First-principles data

HSE06 predicts that Cu1 Ti3 (P4/mmm) has a volume of 15.8 Å³/atom. As measured, it has a volume of 15.53 Å³/atom (diffraction).
HSEsol gives C2 Si1 Ti1 (P-4m2) (uniaxial strain ε = -0.5% along [110]) a calculated band gap of 1.54 eV.
r2SCAN predicts that Cd3 Se1 Sn2 Te4 (I4mm) (constrained to the Pb₃Sn₂SeTe₄ lattice) (remark: doubtful: a control may not isolate what it is meant to, or may not be quite as described) has a lowest optical phonon at the zone centre (negative if imaginary) of -75.75 cm⁻¹.
AM05 predicts that Ag1 Al2 Cu1 Mg2 (C2/m) has a volume of 16.8 Å³/atom.
MS-B86bl predicts that CsCl-type CoSi has a net magnetic moment of 0.45 μB/atom.
PBEsol predicts that PdTe2 (P-3m1) (-1% uniaxial strain along [11-20]) has a volume of 23.8 Å³/atom. Experimentally, unstrained PdTe2 (P-3m1) has a volume of 23.90 Å³/atom (113 K, diffraction).
HSE06 gives In2 Pt3 S2 (R-3m) (constrained to the Rh₃In₂S₂ lattice) a calculated band gap of 0.00 eV.
WC gives ordered Mg₀.₅Zn₀.₅I (P6₃/mmc) (remark: doubtful: it includes the strain energy of another functional's geometry) a formation energy of -0.61 eV/atom.
vdW-DF2 predicts that Br3 F1 H2 I3 Sc3 (Cm) (remark: doubtful) has a mean electron effective mass of 2.62 m_e.
r²SCAN+rVV10 predicts that Ni1 Si1 Y1 (P4/nmm) has a volume of 17.5 Å³/atom.
r2SCAN gives Ge5 Sn1 (P3m1) (at 4.5 gigapascals) a calculated band gap of 0.00 eV.
HSE12s predicts that Cu1 Ge1 P1 Se1 (R3m) has a density of states within about 0.2 eV of the Fermi level of 0.026 states/eV per atom.
HSE06 predicts that Mo1 Ni2 Pt1 (I-4m2) (remark: without LO-TO splitting) has a highest zone-center phonon frequency of 257 cm-1.
r2SCAN predicts that InAlTe2 (I4/mcm) has a mean electron effective mass of 0.40 m_e.
r2SCAN predicts that C2 Mg1 O6 Pb1 (R-3) (remark: doubtful) has a mean electron effective mass of 1.41 m_e.
TASK gives Cd1 Pb3 Se2 Te2 (R3m) a calculated band gap of 1.79 eV.
HSE06 gives Cd1 La1 Li1 Sc1 (F-43m) a density of states within about 0.2 eV of the Fermi level of 0.973 states/eV per atom, a mean Fermi velocity of 3.097 10⁵ m/s, a shear modulus (Hill average) of 20.86 GPa, a Young's modulus (Hill average) of 54.17 GPa, an elastic constant C11 of 62.07 GPa and an elastic constant C12 of 36.14 GPa.
PBEsol predicts that Ba1 Mg2 P2 (P-3m1) has an energy relative to the I4/mmm structure of -30.84 meV/atom.
r2SCAN gives TiCoGe (P-62m) (+3.6% biaxial strain in the (0001) plane) (remark: doubtful) a lowest optical phonon at the zone centre (negative if imaginary) of 84.13 cm⁻¹.
r2SCAN gives CsHS3 (P21) a lowest optical phonon at the zone centre (negative if imaginary) of 23.82 cm⁻¹, a mean electronic relative permittivity of 3.374 and a long-wavelength refractive index (mean over directions) of 1.837.
rVV10 predicts that Hf1 S5 Se1 Sn2 (P3m1) has a volume of 23.8 Å³/atom.
r2SCAN gives Cd1 Cl6 In1 Tl1 (P312) a lowest optical phonon at the zone centre (negative if imaginary) of 34.74 cm⁻¹.
MACE-MPA-0 (machine-learned potential) gives Pd2NiIn4 (R-3m) (on the lattice of Pd2NiSn4) a lowest optical phonon at the zone centre (negative if imaginary) of 63.75 cm⁻¹.
LDA predicts that F3 Mn1 (R-3c) (constrained to the CoF₃ lattice) has a net magnetic moment of 1.00 μB/atom.
r2SCAN predicts that Mo2 Ni1 Pt1 Ti8 (I4/mmm) has a volume of 15.7 Å³/atom.
MACE-MPA-0 (machine-learned potential) predicts that Ti2PbO2 (I4/mmm) has a volume of 14.4 Å³/atom.
vdW-DF-cx predicts that C1 Ta2 V1 (P6₃/mmc) has a density of states within about 0.2 eV of the Fermi level of 1.058 states/eV per atom.
LDA predicts that SrGaAlS4 (P4/nbm) has a calculated band gap of 2.33 eV.
HSE06 gives D022 NbAl₃ (I4/mmm) ((110) biaxial strain, ε = -1.6%) a calculated band gap of 0.00 eV. When unstrained NbAl3 (tI8 (Al3Ti type), I4/mmm) is measured, the band gap is 0 eV (a metal, no gap).
PET-OMat-S (machine-learned potential) predicts that Hf2ZrCuN (P4/mmm) has a lowest optical phonon at the zone centre (negative if imaginary) of 86.60 cm⁻¹.
PBEsol+DMFT predicts that Si1 Ti1 W1 (I4mm) has a largest lasting moment of a d shell in the paramagnet of 0.066 μB, a largest instantaneous moment of a d shell of 1.586 μB and a mass enhancement of the quasiparticles of 1.066.
PET-OMAD-S (machine-learned potential) predicts that ordered In₂.₅Ga₀.₅S₄ (I-4) has a lowest optical phonon at the zone centre (negative if imaginary) of 33.61 cm⁻¹.